## Cu1 Hf1 Pd2, (100) film, ~8 Å thick ({110} of the parent tetragonal lattice), outermost Cu replaced by Au
PBEsol results
calculated E_g: 0.00 eV

## O2 Si1 (Ibam), Cd incorporated on the Si sublattice (Cd_Si) (site 2 of 2), 16.7% Cd-doped
PBEsol+SOC results
calculated maximum gap around the Fermi energy: 3.545 eV
calculated HOMO-LUMO gap: 0.000 eV
experimental value: undoped O2 Si1 (amorphous): band gap = 9.3 eV (photoconductivity)

## Sb2 Se1 Te2 (P-1), sheet, 1 ML
HISS+SOC results
calculated minimum vertical band gap: 1.057 eV
experimental value: bulk Sb2 Se1 Te2 (R-3m): band gap = 0.34 eV (296 K, optical transmission)

## Ir1 Y1 Zn4 (F-43m)
HSE06 results
calculated maximum gap around the Fermi energy: 1.011 eV
calculated HOMO-LUMO gap: 1.011 eV

## Ge1 Mn1 Se4 (P2/m), sheet, thickness of 2 layers
PBEsol+DMFT results
maximum dynamically screened moment of a d shell in the paramagnetic state: 2.982 μB
largest unscreened (instantaneous) d-shell local moment: 3.248 μB

## Ag1 Ba2 Cu1 (R3m)
SG4 results
electronic DOS in a window of about ±0.2 eV centered on the Fermi energy: 0.684 states/eV per atom
⟨v_F⟩: 3.629 10⁵ m/s

## Au4Cu2Zn3, (001) film, about 12 Å thick (on the ordered crystal's own axes), with Cd for the outermost Au
HISS results
electronic DOS in a window of about ±0.2 eV centered on the Fermi energy: 0.249 states/eV per atom

## Al10 As5 Ga2 Sb6 Si1 (Cm), dopants close together
MS1 results
remark: doubtful: it includes the strain energy of another functional's geometry
defect–defect interaction energy (negative if attractive): 0.021 eV